DFT results

Mg1 S2 (11-20) surface [R-3m, No. 166], 21.9 Å thick film by DFT-HSE06 => ionization potential 5.8 eV
ScGa2Al3N6 [C2/m], (010) surface, 13.4 Å film by PBE0 => ionization potential 5.9 eV
PdAs2 [Pa-3], (001) surface, 6.0 Å film by DFT-PBE => ionization potential 4.7 eV
Se1 Te1 W1 [P-3m1, No. 164], atomically thin sheet, 3-layer by r²SCAN+D3(BJ) (remark: doubtful) => ionization potential 4.2 eV
Cd3 Hg1 Te5 Zn1 (010) surface [Cm, No. 8], 4.5 Å thick film by DFT-PBEsol => ionization potential 5.3 eV
Al1 Cu2 O4 Sc1 (11-20) surface [P-3m1, No. 164], 7.5 Å thick film by AM05 => ionization potential 4.1 eV
CaMg2Bi2 [P-3m1], (0001) surface, 22.8 Å film by SCAN => ionization potential 3.8 eV
B3 BeTe (110) surface, 9.9 Å thick film by DFT-HSE06 => ionization potential 5.7 eV
In1 Te1 [P-6m2, No. 187], atomically thin sheet, 2-layer by HSE06@PBE => ionization potential 5.4 eV
Al1 Ga3 N3 P1 (010) surface [Cm, No. 8], 8.3 Å thick film by DFT-PBEsol => ionization potential 5.1 eV
thortveitite-type Y2Si2O7 (110) surface, 16.1 Å thick film by DFT-PBE => ionization potential 6.4 eV
Cd5 Se1 Te4 (11-20) surface [R3m, No. 160], 6.9 Å thick film by DFT-PBE => ionization potential 5.4 eV
3R-MoS2 [R3m, No. 160], atomically thin sheet, 5-layer by DFT (LDA) (remark: doubtful) => ionization potential 5.4 eV [experimental value: MoS2 (2H monolayer, P63/mmc): ionisation energy 6.02 eV (monolayer, UPS)]
In5GaSe6, sheet by DFT-PBEsol (remark: doubtful) => ionization potential 5.9 eV
Cl1 Hf2 P1 S2, atomically thin sheet by r²SCAN+rVV10 (remark: doubtful) => ionization potential 5.6 eV
B1 PbSe (110) surface, 15.4 Å thick film by DFT-PBEsol => ionization potential 4.5 eV